Simulation summary

| formula | symmetry | case | observed | theory | result |
|---|---|---|---|---|---|
| AlTaO4 (aluminum tantalate) | I4_1md | temperature: 300 | AlTaO4 (C2/m): thermal conductivity = 3.9 W/(m K) (polycrystal, 94.5% dense, 298 K, laser flash with DSC heat capacity) | r²SCAN | κ_L,c(300 K) from DFT (r2SCAN) + phonon BTE 10.32 W/m·K |
| ZnO (zinc oxide) | P6_3mc | temperature: 300 | ZnO (wurtzite, P63mc): thermal conductivity = 60 W/(m K) (in the basal plane), thermal conductivity = 69 W/(m K) (along c) | Boltzmann equation in PET-MAD, on a structure that the potential relaxed and DFT didn't | relative weight of the Wigner coherence term in κ_lat at 300 K (BTE with an ML interatomic potential) 0.67 %; MLIP-BTE ratio of four-phonon to total scattering for heat-conducting modes at T = 300 K 12.0 %; Λ at κ_cum/κ_L = 0.5 (MLP-based phonon BTE, 300 K) 90.4 nm; a-axis lattice thermal conductivity at 300 K (BTE, machine-learned potential) 42.81 W/m·K; κ_L along b at 300 K (BTE, MLIP) 42.81 W/m·K; phonon thermal conductivity along the c axis at 300 K from the BTE with an ML potential 38.45 W/m·K |
| MgTiTaN3 | C2/m | - | - | r²SCAN | ΔH_f -1.49 eV/atom |
| KZn2Sb2 | I4/mmm | - | - | r²SCAN | net spin moment 0.00 μB/atom |